orthorhombic Tc₂Ca₃O₇ [Cmc2₁, No. 36] by hybrid DFT (HSE06) => maximum magnetic moment on an individual atom 1.64 μ_B, J_s 0.00 T, energy by which FM order is favored over the best competing order -155 meV per magnetic atom
monoclinic Ga₃Fe₃Mn₂ [Cm, No. 8] by DFT (r2SCAN) => maximum magnetic moment on an individual atom 3.52 μ_B, J_s 0.00 T, Fermi-level spin polarization magnitude 0.00 %, energy by which FM order is favored over the best competing order -39 meV per magnetic atom
tetragonal Pt₉Mn₂Ta [P4/mmm, No. 123] by DFT (r2SCAN) => maximum magnetic moment on an individual atom 4.15 μ_B, J_s 0.63 T, Fermi-level spin polarization magnitude 21 %, energy by which FM order is favored over the best competing order 5.3 meV per magnetic atom
orthorhombic NbScSi [Pnma, No. 62] by DFT (r2SCAN) (remark: the magnetic order is undecided) => maximum magnetic moment on an individual atom 0.18 μ_B, J_s 0.12 T, Fermi-level spin polarization magnitude 16 %, energy by which FM order is favored over the best competing order 0.0 meV per magnetic atom
Sr4Fe6O13 [Iba2] by hybrid DFT (HSE06) => maximum magnetic moment on an individual atom 3.84 μ_B, J_s 0.00 T, energy by which FM order is favored over the best competing order -203 meV per magnetic atom
CaCr3O(PO4)3 [P21/m] by hybrid DFT (HSE06) (remark: the magnetic order is undecided) => maximum magnetic moment on an individual atom 2.46 μ_B, J_s 0.00 T, energy by which FM order is favored over the best competing order -2 meV per magnetic atom
monoclinic MnBa₂O₃ [C2/c, No. 15] by DFT (r2SCAN) => maximum magnetic moment on an individual atom 3.60 μ_B, J_s 0.00 T, energy by which FM order is favored over the best competing order -182 meV per magnetic atom
MgCo3O6 [C2/m] by DFT (r2SCAN) (remark: the magnetic order is undecided) => maximum magnetic moment on an individual atom 0.25 μ_B, J_s 0.00 T, Fermi-level spin polarization magnitude 0.00 %, energy by which FM order is favored over the best competing order -2 meV per magnetic atom
orthorhombic Ga₃Co₂La₃ [Cmcm, No. 63] by DFT (r2SCAN) => maximum magnetic moment on an individual atom 1.57 μ_B, J_s 0.00 T, Fermi-level spin polarization magnitude 0.00 %, energy by which FM order is favored over the best competing order -11 meV per magnetic atom
BaCoF4 [Cmc21] by DFT (r2SCAN) => maximum magnetic moment on an individual atom 2.57 μ_B, J_s 0.00 T, energy by which FM order is favored over the best competing order -42 meV per magnetic atom; vs observed: ordered moment = 3.4 μB (for Co, 4.7 K)
Fe4Co [I4/mmm] by DFT (r2SCAN) => maximum magnetic moment on an individual atom 2.90 μ_B, J_s 2.51 T, Fermi-level spin polarization magnitude 39 %, energy by which FM order is favored over the best competing order 151 meV per magnetic atom
CdNi2TeO6 [R3] by r2SCAN+U => maximum magnetic moment on an individual atom 1.69 μ_B, J_s 0.00 T, energy by which FM order is favored over the best competing order -29 meV per magnetic atom
CoSn4 [Ccce] by DFT (r2SCAN) (remark: the magnetic order is undecided) => maximum magnetic moment on an individual atom 0.50 μ_B, J_s 0.00 T, Fermi-level spin polarization magnitude 0.00 %, energy by which FM order is favored over the best competing order -2 meV per magnetic atom
orthorhombic Li₂CoC₂O₆ [Fdd2, No. 43] by DFT (r2SCAN) => maximum magnetic moment on an individual atom 2.53 μ_B, J_s 0.00 T, energy by which FM order is favored over the best competing order -1 meV per magnetic atom
triclinic W₂AlNiO₈ [P1, No. 1] by r2SCAN+U => maximum magnetic moment on an individual atom 1.66 μ_B, J_s 0.00 T, energy by which FM order is favored over the best competing order -38 meV per magnetic atom
orthorhombic Co₃La₂ [Cmce, No. 64] by DFT (r2SCAN) => maximum magnetic moment on an individual atom 1.64 μ_B, J_s 0.00 T, Fermi-level spin polarization magnitude 0.00 %, energy by which FM order is favored over the best competing order -34 meV per magnetic atom; vs observed: ordered moment = 0.35 μB (powder, for Co, neutron diffraction)
orthorhombic TaRuO₄ [Cmmm, No. 65] by DFT (r2SCAN) (remark: the magnetic order is undecided) => maximum magnetic moment on an individual atom 0.67 μ_B, J_s 0.18 T, Fermi-level spin polarization magnitude 80 %, energy by which FM order is favored over the best competing order 1 meV per magnetic atom
triclinic FeMn₂₃O₃₂ [P-1, No. 2] by r2SCAN+U => maximum magnetic moment on an individual atom 4.03 μ_B, J_s 0.35 T, energy by which FM order is favored over the best competing order -50 meV per magnetic atom
ilmenite-type MnGeO₃ [R-3, No. 148] by hybrid DFT (HSE06) => maximum magnetic moment on an individual atom 4.16 μ_B, J_s 0.00 T, energy by which FM order is favored over the best competing order -50 meV per magnetic atom; vs observed: ordered moment = 4.6 μB (for Mn, 4.2 K, time-of-flight neutron powder diffraction)
rhombohedral SnNiF₆ [R-3, No. 148] by r2SCAN+U => maximum magnetic moment on an individual atom 1.76 μ_B, J_s 0.00 T, energy by which FM order is favored over the best competing order -1.2 meV per magnetic atom
Ni2MnIn [Fm-3m] by DFT (r2SCAN) => maximum magnetic moment on an individual atom 3.85 μ_B, J_s 1.03 T, Fermi-level spin polarization magnitude 58 %, energy by which FM order is favored over the best competing order 31 meV per magnetic atom; vs observed: ordered moment = 3.7 μB (for Mn, 15 K, XMCD), saturation moment per atom = 1.1 μB (powder, ground-state spontaneous magnetisation)
Cr2Rh5 [C2/c] by DFT (r2SCAN) => maximum magnetic moment on an individual atom 2.69 μ_B, J_s 0.00 T, Fermi-level spin polarization magnitude 0.00 %, energy by which FM order is favored over the best competing order -107 meV per magnetic atom
HfMoMn [Imma] by DFT (r2SCAN) => maximum magnetic moment on an individual atom 2.52 μ_B, J_s 0.00 T, Fermi-level spin polarization magnitude 0.00 %, energy by which FM order is favored over the best competing order -64 meV per magnetic atom
MnF4 [I41/a] by r2SCAN+U (remark: the magnetic order is undecided) => maximum magnetic moment on an individual atom 2.36 μ_B, J_s 0.00 T, energy by which FM order is favored over the best competing order 0.0 meV per magnetic atom
tetragonal Pd₁₃Fe₃ [P4/mmm, No. 123] by DFT (r2SCAN) => maximum magnetic moment on an individual atom 3.57 μ_B, J_s 0.73 T, Fermi-level spin polarization magnitude 52 %, energy by which FM order is favored over the best competing order 10 meV per magnetic atom
tetragonal CuBa₂TeO₆ [I4/mmm, No. 139] by hybrid DFT (HSE06) => maximum magnetic moment on an individual atom 0.77 μ_B, J_s 0.00 T, energy by which FM order is favored over the best competing order -19 meV per magnetic atom
MnPdO4 [P2/m] by r2SCAN+U => maximum magnetic moment on an individual atom 2.57 μ_B, J_s 0.00 T, energy by which FM order is favored over the best competing order -5 meV per magnetic atom
La4MgMo2O12 [P-1] by hybrid DFT (HSE06) => maximum magnetic moment on an individual atom 0.46 μ_B, J_s 0.00 T, energy by which FM order is favored over the best competing order -2 meV per magnetic atom
orthorhombic CrCa₃N₃ [Cmcm, No. 63] by DFT (r2SCAN) => maximum magnetic moment on an individual atom 0.71 μ_B, J_s 0.00 T, energy by which FM order is favored over the best competing order -23 meV per magnetic atom
monoclinic NiFeSb₄ [P2/m, No. 10] by DFT (r2SCAN) => maximum magnetic moment on an individual atom 1.44 μ_B, J_s 0.00 T, Fermi-level spin polarization magnitude 0.00 %, energy by which FM order is favored over the best competing order -14 meV per magnetic atom
VMoO5 [P4/n] by r2SCAN+U+rVV10 => maximum magnetic moment on an individual atom 0.67 μ_B, J_s 0.00 T, energy by which FM order is favored over the best competing order -8 meV per magnetic atom; vs observed: ordered moment = 0.41 μB (for V, 2 K, neutron powder diffraction)
tetragonal Sn₇Fe₅ [I4mm, No. 107] by DFT (r2SCAN) => maximum magnetic moment on an individual atom 2.64 μ_B, J_s 0.00 T, Fermi-level spin polarization magnitude 0.00 %, energy by which FM order is favored over the best competing order -10 meV per magnetic atom